First-principles data

When CaAs (space group P-62m) is calculated with DFT-r2SCAN, the cell volume per atom is 26 A^3/atom. In the lab, CaAs (P-62m) shows a volume of 26.39 Å³/atom (diffraction).